We ran DFT-PBE on Mn₃Ga (P2₁/m) (+0.5% biaxial strain in the (010) plane) and found that its longest distance from Ga to its first shell of neighbours is 2.675 Å and its strain normal to the (010) plane is -0.216 %.

We ran HSE06@PBE on SrAs₂O₆ (P3̄1m) and found that its calculated smallest direct gap is 5.564 eV.

We ran MS2 on BaPbHf₂O₆ (P4/mmm) and found that its calculated band gap is 3.73 eV.

We ran DFT-PBE on Co3O4 (Fd-3m) (at 3 GPa) and found that its lattice constant a is 8.057 Å, its density is 6.117 g/cm³, its mean distance to the nearest neighbour is 1.918 Å, its shortest distance from Co to its first shell of neighbours is 1.918 Å, its longest distance from Co to its first shell of neighbours is 1.919 Å and its change in volume is -1.382 %. When Co3O4 (cubic, Fd-3m) at ambient pressure is measured, the density is 6.07 g/cm³ (298 K). When Co3O4 (normal spinel, Fd-3m) at ambient pressure is measured, a = 8.083 Å (powder XRD).

When ZrP2 (P6/mmm) is calculated with DFT (LDA) (remark: doubtful), the mean Fermi velocity is 6.589 10⁵ m/s.

When Sr₂HfPbO₆ (P4/mmm) is calculated with DFT-PBE, the volume is 14.9 Å³/atom.

When lead tetrafluoride (I4/mmm) is calculated with GW (G0W0 from PBE), the calculated smallest direct gap is 3.767 eV.

When InGaPSb (Pmm2) is calculated with MACE-MPA-0 (machine-learned potential) (remark: without LO-TO splitting), the highest zone-center phonon frequency is 295 cm-1.

When CeMg (Pm3̄m) (+2.4% uniaxial strain along [001], other dimensions held) is calculated with PW91 (remark: without LO-TO splitting), the highest zone-center phonon frequency is 208 cm-1.

When w-indium nitride (-1% uniaxial strain along [0001]) is calculated with DFT-PBEsol (remark: doubtful: the gap is so narrow that the bands may be crossed or inverted), the calculated band gap is 0.01 eV. In the lab, unstrained InN (P63mc) shows a band gap of 0.7 eV (photoluminescence).

We ran DFT-HSE06 on HgZnS₂ (R3m) and found that its calculated smallest direct gap is 1.476 eV.

We ran PET-MAD-S 1.6 (machine-learned potential) on SrHfP₆ (Cm) and found that its volume is 19.4 Å³/atom.